First-principles data

Ca1 Co1 Ir1 La1 [Amm2] by PBEsol => volume per atom 22.9 Å^3/atom
Ge1 O8 Pb5 [P-1], -2% (001) biaxial strain by r2SCAN+rVV10 => volume per atom 15.6 Å^3/atom
Rb2GeClBr5 [I4mm] by PBEsol => volume per atom 30.8 Å^3/atom
W1 Y2 [I4/mmm], under an applied pressure of 2 GPa by SevenNet-0 (machine-learned potential) => volume per atom 26.4 Å^3/atom
B1 F2 [P2<sub>1</sub>/c], under an applied pressure of 2 GPa by HSE06+D3 => volume per atom 11.9 Å^3/atom; vs experimental value: B1 F2 (P21/c) at ambient pressure: volume 14.07 Å³/atom (diffraction)
Mg2 O8 Ta3 [C2/m] by PBEsol => volume per atom 11.7 Å^3/atom
bismuth cobaltite [R3m] by PBEsol (remark: doubtful) => volume per atom 11.2 Å^3/atom
LiCuN [Pmn21] by PBEsol => volume per atom 10.4 Å^3/atom
Co1 Ir1 Ta1 [P6<sub>3</sub>/mmc] by HISS => volume per atom 13.5 Å^3/atom
As10 Te3 [R-3m] by r2SCAN+D3(BJ) => volume per atom 23.8 Å^3/atom
Rb2MgMnF6 [Fm-3m], spins alternating (111) planes by PBEsol => volume per atom 14.1 Å^3/atom
Pt1 Ru7 [Fmm2] by PET-MAD-S 1.6 (machine-learned potential) => volume per atom 13.7 Å^3/atom
ordered Mg<sub>0.4</sub>Cd<sub>0.6</sub>S<sub>0.6</sub>Se<sub>0.4</sub> [Imm2] by r2SCAN => volume per atom 25.6 Å^3/atom
Pb2 S4 Se1 Zn3 [R3m] by r2SCAN => volume per atom 25.2 Å^3/atom
ordered Zn<sub>0.25</sub>Cd<sub>0.75</sub>S [Pm] by r2SCAN => volume per atom 23.9 Å^3/atom
In1 Pd2 Pt1 [P4/mmm] by LAK => volume per atom 17.2 Å^3/atom